Computed values

Q: What does N12-SX give for Mg2Hg2Se3Te (R3m)?
A: The calculated smallest direct gap is 0.826 eV.

Task: estimate the HSEsol result for tetragonal Al2InN5Sc2 (I4mm).
Answer: calculated smallest direct gap 1.810 eV and hole mass (harmonic mean over directions) 0.505 m_e

Q: What does DFT-PBEsol give for K2RbBiF6 (R3) (+1% biaxial strain in the (11-20) plane)?
A: The calculated smallest direct gap is 4.921 eV.

Task: estimate the hybrid DFT (HSE06) result for Ga2Al3P3As2 (Imm2) (at 1 GPa).
Answer: calculated smallest direct gap 2.230 eV

Task: estimate the hybrid DFT (HSE06) result for LaCuSnS3 (P21/m).
Answer: calculated smallest direct gap 2.233 eV

Q: What does HSE06+D3 give for orthorhombic BCl2F (Cmcm) (6 GPa)?
A: The calculated smallest direct gap is 6.369 eV.

Q: What does DFT-PBEsol give for Ca3ZnO4 (Cmmm)?
A: The calculated smallest direct gap is 2.960 eV.

Task: estimate the M06-2X result for rhombohedral AlHKSb (R3m) ((0001) biaxial strain, ε = +2%).
Answer: calculated smallest direct gap 4.306 eV

Task: estimate the DD-r²SCANH result for cubic AuCaSbSr (F-43m) (-0.75% uniaxial deformation along [100]).
Answer: calculated smallest direct gap 0.906 eV

Q: What does hybrid DFT (HSE06) give for rhombohedral Ba2ClP (R-3m)?
A: The calculated smallest direct gap is 1.822 eV.

Task: estimate the r²SCAN+rVV10+SOC result for monoclinic HfS10Ti4 (C2/m).
Answer: calculated smallest direct gap 0.388 eV

Q: What does AM05 give for trigonal As2Ba2Sr (P-3m1)?
A: The calculated smallest direct gap is 0.746 eV.

Q: What does HISS give for tetragonal AsGaIn2Sb2 (P-4m2) (2 GPa)?
A: The calculated smallest direct gap is 0.766 eV.

Task: estimate the hybrid DFT (HSE06) result for orthorhombic NO3Sr2Ta (Cmcm).
Answer: calculated smallest direct gap 1.970 eV

Q: What does hybrid DFT (HSE06) give for orthorhombic Ta2O5 (tantalum pentoxide) (Cmmm)?
A: The calculated smallest direct gap is 4.246 eV.
In the lab, Ta2O5 (Amm2) shows a band gap of 4.0 eV (powder, diffuse reflectance).

Q: What does DFT (r2SCAN) give for orthorhombic Al2As3Ga2Sb (Pmm2)?
A: The calculated smallest direct gap is 1.010 eV.